r²SCAN+SOC predicts that In<sub>2</sub>Ga<sub>2</sub>SbAs<sub>3</sub> (Cm) has a formation energy of -0.35 eV/atom.
DFT-HSE06 gives CuCNS (P6<sub>3</sub>mc) a calculated smallest direct gap of 3.684 eV. Experiment gives CuCNS (rhombohedral beta-CuCNS, R3m) a smallest direct gap of 3.84 eV (film, UV-vis absorption).
DFT-HSE06 predicts that CaFeRuGe<sub>2</sub> (I-4m2) has a net magnetic moment of 0.55 μB/atom.
DFT-r2SCAN gives In<sub>4</sub>Al<sub>3</sub>Sb<sub>4</sub>As<sub>3</sub> (R3m) (in the unit cell of Ga<sub>4</sub>Al<sub>3</sub>Sb<sub>4</sub>As<sub>3</sub>) (remark: doubtful: the gap is so narrow that the bands may be crossed or inverted) a calculated smallest direct gap of 0.124 eV.
DFT-PBEsol gives Sc2S3 (R-3) (at 1.5 GPa) a volume of 20.6 Å³/atom.
r²SCAN-L predicts that In<sub>3</sub>SbSe<sub>2</sub> (I4/mmm) (under uniaxial strain of +2.4% in the [110] direction) has a volume of 26.8 Å³/atom.
r²SCAN+SOC gives MnTeF (P3m1) (remark: not the ground state) a net magnetic moment of 1.48 μB/atom.
optB88-vdW gives TiNbSi (P4/nmm) a formation energy of -0.51 eV/atom.
DD-RSH-CAM gives HfSSe (Pnma) a calculated band gap of 1.59 eV.
HSE06+BSE predicts that FrBe<sub>2</sub>BO<sub>3</sub>F<sub>2</sub> (R32) has a binding energy of the lowest direct exciton of 0.926 eV and a refractive index at 589 nm with excitons of 1.592.
DFT-r2SCAN predicts that LuScV<sub>2</sub>O<sub>8</sub> (I-4m2) (remark: without LO-TO splitting) has a highest zone-center phonon frequency of 940 cm-1.
DFT-r2SCAN gives AlCu (I4<sub>1</sub>/amd) a resistivity from phonons at 300 K (in the basal plane) of 6.372 μΩ cm, a resistivity from phonons at 300 K (along c) of 7.983 μΩ cm, an electron-phonon coupling constant λ of 0.339 and an electrons' mean free path at 300 K of 12.85 nm. In experiments on AlCu (C2/m), the resistivity is 11.4 μΩ cm and the resistivity is 8.7 μΩ cm (295 K).